DFT results

DFT-PBEsol run on CsKNaSb (P-3m1, #164) finished: electron effective mass m* = 0.14 m_0
HISS+SOC run on GaCuO2 (R-3m, #166), at the lattice parameters of AuCuO2 finished: theoretical Eg^dir = 2.766 eV; vs lab value: unstrained GaCuO2 (Pna21): band gap 1.47 eV (powder, diffuse reflectance absorption edge)
vdW-DF run on ZrPt6Ag (P4/mmm, #123), biaxially strained by -2.4% in the (001) plane finished: theoretical band-gap energy = 0.00 eV
r2SCAN+rVV10 run on BiAs2InSe2Te4 (Pm, #6) finished: ρ = 6.472 g cm⁻³, nearest-neighbor distance averaged over all atoms = 2.779 Å, a = 7.339 Å, unit-cell parameter b = 4.094 Å, length of lattice vector c = 19.75 Å, β angle of the conventional unit cell = 99.01 °
rVV10 run on WV2SnS8 (P2/m) finished: density of electronic states g(E) within roughly 0.4 eV on either side of the Fermi level = 0.642 states/eV per atom, degree of spin polarisation around EF = 34.76 %, polycrystalline shear modulus in the Voigt-Reuss-Hill approximation = 25.65 GPa, E_VRH = 63.84 GPa, largest on-site spin moment = 1.173 μ_B, Poisson's ratio (Voigt–Reuss–Hill average) = 0.245
PET-OMAD-S (machine-learned potential) run on BaCd2P2 (P-3m1, #164), biaxially strained by +3% in the (11-20) plane finished: E_strain = 14.54 meV/atom, average in-plane normal stress (+ tensile, − compressive) = 3.013 GPa
DFT-r2SCAN run on barium platinate (P6_3/mmc, #194) finished: electron effective mass m* = 0.95 m_0
DFT-HSE06 run on TiV4Mo (Cmmm) finished: density of electronic states g(E) within roughly 0.2 eV on either side of the Fermi level = 0.784 states/eV per atom, polycrystalline shear modulus in the Voigt-Reuss-Hill approximation = 60.02 GPa, E_VRH = 163.3 GPa, Poisson's ratio (Voigt–Reuss–Hill average) = 0.360, polycrystalline P-wave velocity = 6.331 km/s, aggregate shear-wave velocity VS = 2.957 km/s